| Crystal | Symmetry | Case | Theory | Remark | Result | measured |
|---|---|---|---|---|---|---|
| Bi2O2S | Pnnm | - | DFT (LDA) | - | calculated energy band gap 0.8 eV | - |
| Y6Zn5Al | Cmmm | - | hybrid DFT (HSE06) | - | calculated energy band gap 0.0 eV | - |
| CuNiSbS3 | P212121 | (001) surface, 12.1 Å film | DFT (LDA) | - | VBM depth below vacuum 5.1 eV | - |
| GaSF | - | freestanding sheet | r²SCAN+D4 | doubtful | electron affinity 3.2 eV | - |
| Pb2HgS3 (010) surface | C2/m, monoclinic | t_film = 14.8 Å | DFT (r2SCAN) | - | VBM depth below vacuum 5.1 eV | - |
| MnFe2Ni4Ga | Amm2, orthorhombic | - | DFT (LDA) | - | magnetic moment 1.2 μ_B/atom | - |
| Mg3Y3Zn2Al (10-10) surface | P-62m, hexagonal | t_film = 6.6 Å | DFT-PBEsol | - | γ_surf 1.3 J m⁻² | - |
| ScNbO4 | Pnc2, orthorhombic | Hf-on-Nb substitution, 1-in-4 replacement | r²SCAN+rVV10 | - | total spin magnetic moment of the cell 1 Bohr magnetons; maximum local spin moment 0.249 Bohr magnetons | - |
| tetragonal AgInSe2 | - | Cr-on-In substitution, 1-in-8 replacement | DFT (r2SCAN) | - | lattice parameter a 6.147 Å; c-axis lattice parameter 11.69 Å; mean distance between the dopant and its 4 nearest neighbours 2.444 Å; change in cell volume per atom -1.708 % | - |
| Te2Se | P63mc | sheet, 2 layers | LDA (VWN) | - | hole effective mass mh* harmonically averaged over directions 1.652 m₀ | - |
| LaYNi4Ga2 | P-6m2, hexagonal | neutral interstitial Ga, 32-atom simulation cell | TM | - | D(E) averaged from about 0.4 eV below to about 0.4 eV above EF 0.689 states/eV per atom | - |
| InGa2P2Sb (010) surface | Cm, monoclinic | t_film = 8.2 Å | r²SCAN+D4+SOC | - | calculated energy band gap 1.3 eV | - |
| Ti5Ru6Al (001) surface | Immm, orthorhombic | t_film = 12.9 Å | r²SCAN+SOC | - | D(E) averaged from about 0.2 eV below to about 0.2 eV above EF 0.483 states/eV per atom | - |
| Mg2GeSiN4 | Pmn21, orthorhombic | In-on-Si substitution, 1-in-4 replacement | PBEsol+U | - | total spin magnetic moment of the cell 0.999 Bohr magnetons; maximum local spin moment 0.141 Bohr magnetons | - |
| Nb3TaVN5 | Cm, monoclinic | - | rSCAN | doubtful: it includes the strain energy of another functional's geometry | energy relative to the composition-weighted average of Nb3V2N5 and Nb3Ta2N5 in their Cm forms 7.933 meV per atom | - |
| Cs2Ba3Cu2Sb2S10 | P-1 | Te substituting for S (site 1 of 5), 1 in 20 | DD-r²SCANH | - | calculated largest spacing between adjacent energy levels near the Fermi level 2.861 eV; calculated electronic gap between occupied and empty levels 2.861 eV | - |
| HfMoN2 (100) surface | Pnma, orthorhombic | t_film = 5.4 Å | HSE12s | - | E_vac − EF 4.7 eV | - |
| InCuHfSe3 | P21/m | - | PET-OMat-S (machine-learned potential) | - | incompressibility 34 GPa | - |
| Y4Sc3InN8 | P2/m, monoclinic | neutral N vacancy defect (site 2 of 4), 32-atom simulation cell | hybrid DFT (HSE06) | - | calculated largest spacing between adjacent energy levels near the Fermi level 0.724 eV; calculated electronic gap between occupied and empty levels 0.000 eV | - |
| BaSrCa4O6 | C2/m | - | MACE-MPA-0 (machine-learned potential) | - | incompressibility 89 GPa | - |
| Y2IrPt3Al4 | P-4m2, tetragonal | neutral Al vacancy defect (site 2 of 3), 40-atom cell, chemical potentials of the pure elements | hybrid DFT (HSE06) | doubtful: it includes the strain energy of another functional's geometry | formation energy 2.5 eV | - |
| Cd2Zn5Te7 | R3m, rhombohedral | - | DFT-PBEsol | - | calculated largest spacing between adjacent energy levels near the Fermi level 0.848 eV; calculated electronic gap between occupied and empty levels 0.848 eV | - |
| NaAgIn2Te4 | I-42m | Hg substituting for In, 1 in 8 | DFT-PBEsol | - | substitutional energy 0.9 eV | - |
| delafossite CuGaO2 | R-3m | Al substituting for Ga, 25% Al | r²SCAN+D3(BJ) | - | calculated largest spacing between adjacent energy levels near the Fermi level 1.502 eV; calculated electronic gap between occupied and empty levels 1.502 eV | undoped CuGaO2 (R-3m): band gap 2.55 eV (powder, optical absorption) |